Formula	Space group	Case	Theory	Average volume per atom [Å³/atom]	experiment
orthorhombic Ta3VNb2Ru2	Fmmm	-	r²SCAN	16	-
monoclinic RuGe2	C2/m	pressure: 5 GPa	GGA-PBEsol	15	-
orthorhombic HfGaAl	Imma	-	PET-OMat-S (machine-learned potential)	17	-
rhombohedral Si5CGe4	R3m	-	GGA-PBEsol	19	-
tetragonal CuInSiS4	I-4	(001)-plane biaxial strain: +1%	GGA-PBEsol	21	-
rhombohedral nickel carbide	-	-	GGA-PBEsol	9	-
Ta4Mo	R-3m	-	MACE-MPA-0 (machine-learned potential)	18	-
In5GaAs6	P31m	-	PET-MAD-S 1.6 (machine-learned potential)	27	-
Ca3Bi2	P-3m1	-	PET-OMAD-S (machine-learned potential)	34	-
tetragonal Hf3NbC2N2	P4mm	-	r²SCAN	12	-
rhombohedral ScInSb2Se6	R3m	-	BEEF-vdW	29	-
Bi2O2Se	I4/mmm	-	r²SCAN	19	volume 18.49 Å³/atom (diffraction)